W3VSe8 (space group P-6m2)
functional: HSE06
largest spin moment on one atom: 1.284 μB

LaCrH6 (space group R-3m)
functional: r2SCAN
largest spin moment on one atom: 2.168 μB

C10H10FeN4O10 (space group P-1), at 1.5 GPa
functional: r2SCAN+rVV10
largest spin moment on one atom: 3.558 μB

C10H24Cu2N4O8 (space group P-1), at 2 GPa
functional: LDA
remark: not the ground state
largest spin moment on one atom: 0.000 μB

C6H18Cr2N12 (space group R-3), +1.6% uniaxial strain along [1-100]
functional: r2SCAN
largest spin moment on one atom: 2.699 μB

UFeGa5 (space group I4/mmm)
functional: HSEsol
largest spin moment on one atom: 2.350 μB

Pd9NiAg2 (space group P4/mmm), -2% biaxial strain in the (001) plane
functional: PBEsol+SOC
remark: doubtful: the k-mesh, or the interpolation on it, may be too coarse
largest spin moment on one atom: 0.748 μB

Pu2O2S (space group P-3m1), +1.6% uniaxial strain along [0001]
functional: r2SCAN
largest spin moment on one atom: 4.951 μB
energy relative to the unstrained cell: 1.885 meV/atom
uniaxial stress, positive in tension: 2.272 GPa

NiGeO3 (space group R-3), R-3 order with 62% unlike pairs
functional: HSE06
remark: not the ground state
largest spin moment on one atom: 1.734 μB
energy relative to the R-3 order with 25% unlike pairs: 166.6 meV/atom

USiO4 (space group I41/amd)
functional: EV93
largest spin moment on one atom: 1.994 μB

NaMnO2 (space group P-1), on the lattice of AgMnO2
functional: TASK
largest spin moment on one atom: 3.786 μB
lab value: unstrained NaMnO2 (P-1): ordered moment 2.92 μB (for Mn, neutron powder diffraction)

CmO2 (space group Fm-3m), -1.5% biaxial strain in the (111) plane, other dimensions held
functional: HSE06
largest spin moment on one atom: 6.010 μB

MgMnMo2O8 (space group P2), +1% biaxial strain in the (010) plane, other dimensions held
functional: mBJ
largest spin moment on one atom: 4.466 μB

schneiderhöhnite (Fe4As5O13)
functional: vdW-DF2
remark: not the ground state
largest spin moment on one atom: 3.952 μB

YCr2AlO6 (space group R3), R3 order with 50% unlike pairs
functional: HSE06
remark: not the ground state
largest spin moment on one atom: 2.630 μB
energy relative to the R3 order with 100% unlike pairs: -11.39 meV/atom

ordered Hf0.8Zr0.2Co (space group P4/mmm)
functional: PBEsol
largest spin moment on one atom: 0.742 μB